Calculated properties

We ran BEEF-vdW on Zr4NbCN4 (R3m) (+1.2% biaxial strain in the (0001) plane) (remark: doubtful: the k-mesh, or the interpolation on it, may be too coarse) and found that its mean density of states in a window of roughly ±0.2 eV centred on EF is 0.339 states/eV per atom.
When rhombohedral Zn8SeTe7 (R3m) is calculated with MACE-MPA-0 (machine-learned potential), the Hill-averaged shear modulus GH is 20.77 GPa, the polycrystalline Young's modulus (Hill) is 54.24 GPa, the C11 is 80.08 GPa, the C12 is 33.24 GPa, the C13 is 26.80 GPa and the C33 is 85.59 GPa.
We ran HSE06 on monoclinic IrAuS4 (P2/m) (biaxial ε∥ = +1.5%, (001) plane) and found that its theoretical energy gap is 1.23 eV.
When hexagonal Zr2SiC (P63/mmc) is calculated with PBEsol, the formation energy from the elements is -0.86 eV atom⁻¹.
Measurements on AlTaO4 (C2/m) find a volume of 11.73 Å³/atom (diffraction). We ran SevenNet-l3i5 (machine-learned potential) on orthorhombic aluminum tantalate (AlTaO4) (Cmc21) and found that its atomic volume is 12.2 Å³/atom.
We ran r2SCAN on monoclinic In2B2PAs3 (Cm) (biaxial ε∥ = -0.75%, (010) plane) and found that its atomic volume is 19.5 Å³/atom.
When orthorhombic SiGeO4 (Cmmm) is calculated with mBJ, the theoretical energy gap is 4.90 eV.
We ran HSE06 on tetragonal Ti2RuNiBi2 (I-42d) (biaxial ε∥ = -0.8%, (001) plane) and found that its out-of-plane strain ε⊥ for the (001) orientation is 0.717 %.
We ran PBEsol on MgHg2ZnTe4 (Pmm2) (-1% uniaxial strain along [001]) and found that its average electron effective mass is 0.04 mₑ.
We ran HSE06 on Ga4N2PAs (P3m1) and found that its mean density of states in a window of roughly ±0.2 eV centred on EF is 0.049 states/eV per atom.
When orthorhombic Ni5In2 (Cccm) (biaxial ε∥ = +3%, (001) plane) is calculated with PBEsol, the mean density of states in a window of roughly ±0.4 eV centred on EF is 1.101 states/eV per atom, the strain energy is 18.97 meV/atom and the mean in-plane stress (negative in compression) is 7.299 GPa.
We ran PET-OMat-S (machine-learned potential) on monoclinic SnPb2STe2 (C2/c) and found that its K0 is 43 GPa.
When CrNi2Al3 (P4/mmm) (+2% biaxial strain in the (001) plane) is calculated with PBEsol (remark: not the ground state), the mean density of states in a window of roughly ±0.4 eV centred on EF is 0.590 states/eV per atom, the largest atomic spin magnetic moment is 1.994 μ_B, the strain energy is 2.073 meV/atom and the mean in-plane stress (negative in compression) is 1.590 GPa.
When tetragonal Mg3TiRh4 (P4/mmm) is calculated with N12-SX, the mean density of states in a window of roughly ±0.2 eV centred on EF is 0.271 states/eV per atom.
We ran PET-OMAD-S+D3(BJ) (machine-learned potential) on marcasite FeS2 (Pnnm) (+1.2% uniaxial strain along [010]) and found that its strain energy is 2.321 meV/atom and its uniaxial stress σ (positive in tension) is 4.840 GPa.
When RuAg7 (I4/mmm) is calculated with MACE-MPA-0 (machine-learned potential), the Debye temperature derived from elastic moduli is 240.4 K.